1. chalcopyrite ZnSiN2: PBEsol+D3(BJ) (remark: doubtful: it includes the strain energy of another functional's geometry) E_form -0.99 eV atom⁻¹
2. TiNb2Ru5Al2 (P4/mmm): HSE E_form -0.79 eV atom⁻¹
3. tetragonal WRuO4 (I4_1md): RPA@r²SCAN E_form -1.65 eV atom⁻¹
4. CaCuSi3 (I4mm): N12 E_form -0.33 eV atom⁻¹
5. ScGaAlN3 (I4mm): PET-MAD-S 1.6+D3(BJ) (machine-learned potential) E_form -1.31 eV atom⁻¹
6. cubic Cu3Pt (Pm-3m): r²SCAN E_form -0.16 eV atom⁻¹ [expt.: formation enthalpy -43.19 kJ/mol (powder, direct synthesis calorimetry)]
7. orthorhombic Nb2Ti2ZrHfN6 (Amm2): LAK (remark: doubtful: it includes the strain energy of another functional's geometry) E_form -1.50 eV atom⁻¹
8. orthorhombic Pb3SnSTeSe2 (Pmm2): r²SCAN E_form -0.55 eV atom⁻¹
9. rhombohedral Mg3GeN3 (R-3): GGA-PBEsol E_form -0.60 eV atom⁻¹
10. tetragonal Ba4SbTe2I (I4/mmm): HSE E_form -1.83 eV atom⁻¹
11. monoclinic InCuMgS3 (Cm): r²SCAN E_form -0.97 eV atom⁻¹
12. CaC2N2S2 (C2/c): r²SCAN+SOC E_form -0.56 eV atom⁻¹
13. tetragonal BiY4La4Sb3 (I4mm): GGA-PBEsol E_form -0.86 eV atom⁻¹
14. cubic ZrGe (F-43m): OFR2 E_form 0.17 eV atom⁻¹
15. orthorhombic Ag8VNb (Cmmm): PET-OMat-S (machine-learned potential) E_form 0.15 eV atom⁻¹
16. cubic GaAlLu6N2 (Fm-3m): GGA-PBEsol E_form -1.03 eV atom⁻¹